Simulation summary

GaLaO4Sr in I4mm, No. 107, +1.5% biaxial (110) strain at constant perpendicular cell length | HSE06@PBE | theoretical band gap Eg 5.28 eV
PbPd2Y2 in P4/mbm, No. 127, under uniaxial strain of +1% in the [001] direction, other dimensions fixed | PBEsol | theoretical band gap Eg 0.00 eV
Cu3NbS2Se2 in Cmm2, No. 35, (001) plane strained biaxially by -0.5% | PBE | theoretical band gap Eg 1.46 eV
InLuO3 in C2/m, No. 12 | HSE06@PBE | theoretical band gap Eg 4.15 eV
Ge2InSbTe5 in P3m1, No. 156, P3m1-ordered, unlike-pair fraction 10% | r2SCAN+rVV10 | theoretical band gap Eg 0.00 eV
Ag3Co3Sb2 in P4mm, No. 99 | PBE | theoretical band gap Eg 0.00 eV
HfO4Zr in P-4m2, No. 115, (100) plane strained biaxially by +3% | PBEsol | theoretical band gap Eg 4.19 eV
Ge2Sc2Se5 in P-3m1, No. 164 | HSE03 | theoretical band gap Eg 1.07 eV
Li8O6Zr in R-3, No. 148 | PBE0@PBE | theoretical band gap Eg 7.73 eV
Ir2Mo2NiSi4 in P3m1, No. 156 | MS2 | theoretical band gap Eg 0.00 eV
HfIN, freestanding sheet | SCAN | theoretical band gap Eg 1.15 eV
NaGeN in P63mc, on the lattice of AgGeN | MS2 | theoretical band gap Eg 1.72 eV
AgCl6CsKLa in F-43m, No. 216 | HSE06@PBE | theoretical band gap Eg 5.28 eV
Na3As-type Na3Sb | LAK | theoretical band gap Eg 1.23 eV [lab value: band gap = 1.1 eV (hexagonal, Na3As type, n-type)]
P in Cmce, No. 64, +1% biaxial (010) strain at constant perpendicular cell length | TPSS | theoretical band gap Eg 0.00 eV [lab value: unstrained P (orthorhombic black phosphorus (A17), Cmce): band gap = 0.35 eV]
tetragonal HfO2, (001) plane strained biaxially by -1% | HSE06@PBE | theoretical band gap Eg 6.49 eV [lab value: unstrained HfO2 (phase not stated): band gap = 5.68 eV]
InGaAlN3 in Imm2 | HSE06 | theoretical band gap Eg 2.35 eV
Ca3NSb in Pm-3m, No. 221 | PBE0 | theoretical band gap Eg 1.86 eV
GeO4Sn in Cmmm, No. 65, (001) plane strained biaxially by +1% | GW (G0W0@PBE) | theoretical band gap Eg 2.50 eV
tetragonal InSe2Tl | LDA (VWN) | theoretical band gap Eg 0.53 eV [lab value: band gap = 1.22 eV (single crystal, 300 K, indirect)]
Ge2O6SnTi in Fm-3m, No. 225, pressurized to 3 GPa | HSE06 | theoretical band gap Eg 3.16 eV
C3Pb4Si in P3m1, No. 156 | rev-vdW-DF2 | theoretical band gap Eg 0.00 eV
C3Ge5 in P-43m, No. 215, uniaxial strain ∥ [001]: +1% | B3LYP | theoretical band gap Eg 0.55 eV
hexagonal MoP, (0001) plane strained biaxially by -2.4% | PBE | theoretical band gap Eg 0.00 eV [lab value: unstrained MoP (P-6m2): band gap = 0 eV (a metal, no gap)]